Computed values

We ran PET-OMAD-S+D3(BJ) (machine-learned potential) on Hf3SSe5 in P3m1 (at 4 GPa) and found that its lowest Γ-point phonon frequency excluding acoustic modes (imaginary reported as negative) is 36.05 cm-1. When Sn2CuAu in P3m1 (-3.6% biaxial strain in the (0001) plane) is calculated with r2SCAN (remark: doubtful), the strain energy per atom is 30.43 meV per atom. When ordered CdSe0.5Te0.5 in P3m1 is calculated with PBE0@PBE, the calculated electronic band gap is 1.66 eV. We ran PBEsol on a 2D form of WPCl (+2% biaxial strain in its plane) and found that its strain energy per atom is 8.911 meV per atom and its average in-plane stress (tensile positive) is 2.588 N/m. When La3Si2 in P4/mbm (-1.5% biaxial strain in the (110) plane, other dimensions held) is calculated with PBE, the average DOS within approximately ±0.2 eV of the Fermi level is 1.097 states/eV per atom, the strain energy per atom is 5.073 meV per atom and the average of the two in-plane principal stresses (tension taken as positive) is -2.003 GPa. We ran rVV10 on stannous sulfide in Pnma (on the lattice of SnSe) and found that its bulk elastic modulus is 14 GPa. Experimentally, SnS (Pnma) has a bulk modulus of 36.6 GPa (synchrotron powder XRD under pressure). When Mo4S3Se4Te in Cm is calculated with GFN1-xTB (tight binding) (remark: doubtful: it relaxed to a cell whose proportions differ from the given one's by over 8%), the atomic volume is 19.2 Å³/atom. We ran LDA on Ge2Sn3S5Se5 in P3m1 (remark: doubtful: it relaxed to a cell whose proportions differ from the given one's by over 8%) and found that its formation enthalpy is -0.36 eV per atom. When a 2D form of ScSbI6 is calculated with PBEsol, the mean distance to the closest neighbouring atom is 2.883 Å, the thickness between the outermost atoms is 3.380 Å, the unit-cell parameter a is 7.349 Å and the ⟨dNN⟩ (Sc site, 6-fold coordination) is 2.866 Å. When BAl3AsSb3 in R3m is calculated with SevenNet-l3i5 (machine-learned potential), the modulus of rigidity (Hill average) is 25.38 GPa, the Hill-averaged Young's modulus is 66.64 GPa, the elastic stiffness constant C11 is 91.66 GPa, the elastic stiffness constant C12 is 37.01 GPa, the elastic stiffness constant C13 is 42.57 GPa and the elastic stiffness constant C33 is 109.5 GPa. We ran PET-OMAD-S (machine-learned potential) on ordered AlP0.5As0.5 in Ima2 and found that its bulk elastic modulus is 76 GPa. When palladium monosilicide in I4/mcm is calculated with PBE (remark: doubtful: it includes the strain energy of another functional's geometry), the formation enthalpy is -0.40 eV per atom. Measurements on PdSi (Pnma) find a formation enthalpy of -57.8 kJ/mol. We ran r2SCAN on SnGeSiS6 in Cc and found that its calculated min. direct gap is 2.186 eV. When ZrTi3O8 in P2 is calculated with MACE-MPA-0 (machine-learned potential), the lowest Γ-point phonon frequency excluding acoustic modes (imaginary reported as negative) is 76.20 cm-1. We ran LDA on ordered Sn0.5Si4.5C in Cm (-3% uniaxial strain along [010], other dimensions held) and found that its average DOS within approximately ±0.4 eV of the Fermi level is 0.156 states/eV per atom and its uniaxial stress σ (positive in tension) is -4.910 GPa. When GaAs in P63/mmc is calculated with GFN1-xTB (tight binding), the atomic volume is 19.8 Å³/atom. When GaAs (F-43m) is measured, the volume is 22.59 Å³/atom (diffraction). We ran PBEsol on SnAl2SrO6 in R32 and found that its electron effective mass is 0.26 m_0. We ran HSE06@PBE on InKP2S7 in C2 (-1.5% biaxial strain in the (001) plane) and found that its calculated electronic band gap is 3.08 eV. When MgZn3Te4 in I-42m (-0.8% uniaxial strain along [110]) is calculated with PBEsol, the mean transverse strain ε_trans is 0.242 %. We ran r2SCAN on PbSi5C6 in P3m1 and found that its hole effective mass mh* harmonically averaged over directions is 0.624 m_0. When AlScYN3 in Cm (+1% uniaxial strain along [010]) is calculated with HSE06, the calculated electronic band gap is 1.43 eV. When Zr2LuLaO7 in Imma is calculated with PBEsol, the calculated min. direct gap is 3.007 eV. When Al2YLaO6 in R32 is calculated with r2SCAN (remark: doubtful), the hole effective mass mh* harmonically averaged over directions is 1.021 m_0. When Cu3Ba2LuO6 in P4/mmm (-0.8% biaxial strain in the (001) plane) is calculated with PBEsol (remark: doubtful: the average over energy may be far from the value at the Fermi level itself, and can even change the other way), the average DOS within approximately ±0.4 eV of the Fermi level is 0.360 states/eV per atom.